Calculated properties

TiIrCoGe (space group I-4m2), -1% uniaxial strain along [001]; PET-OMat-S (machine-learned potential); average volume per atom: 14 Å³/atom
GeO6TeZn (space group P312, No. 149); r2SCAN; average volume per atom: 11 Å³/atom
Ag2CuGeS4 (space group I-4); r2SCAN; average volume per atom: 21 Å³/atom
L12 NbRh3, -1.5% (110) biaxial strain; r2SCAN; average volume per atom: 14 Å³/atom [measured: unstrained NbRh3 (Pm-3m): volume 14.34 Å³/atom (diffraction)]
F2ILa (space group R-3m, No. 166); HSE06+D3; average volume per atom: 22 Å³/atom
Y2Ni2Sn (space group Immm); MACE-MPA-0 (machine-learned potential); average volume per atom: 20 Å³/atom
OTa6 (space group C2/m, No. 12), +2.4% (001) biaxial strain; r2SCAN; average volume per atom: 17 Å³/atom
Ca3PCl3 (space group Cmmm); PET-OMat-S (machine-learned potential); average volume per atom: 27 Å³/atom [measured: Ca3PCl3 (Pm-3m): volume 26.22 Å³/atom (diffraction)]
BMgNaO3 (space group P-1, No. 2); LDA; average volume per atom: 10 Å³/atom [measured: BMgNaO3 (C2/c): volume 10.02 Å³/atom (295 K, diffraction)]
GaMnSn (space group I4mm, No. 107), +0.5% (001) biaxial strain; PBEsol; average volume per atom: 17 Å³/atom
ordered Hg0.25Zn0.75Te (space group Amm2, No. 38); HSE06; average volume per atom: 31 Å³/atom
Cd2Ag3 (space group Immm), -4.5% uniaxial strain along [001]; HSE06; average volume per atom: 19 Å³/atom
Si5Ge3 (space group Cm); r2SCAN; average volume per atom: 21 Å³/atom
In2Al2N3Sb (space group Pm); r2SCAN; average volume per atom: 17 Å³/atom
orthorhombic silicon disulfide (space group Ibam, No. 72), [010] axis strained uniaxially by -2.25%; SevenNet-l3i5+D3(BJ) (machine-learned potential); average volume per atom: 23 Å³/atom [measured: unstrained SiS2 (Ibam): volume 24.96 Å³/atom (diffraction)]
Al5Bi2PSb2 (space group Imm2, No. 44); PBEsol; average volume per atom: 28 Å³/atom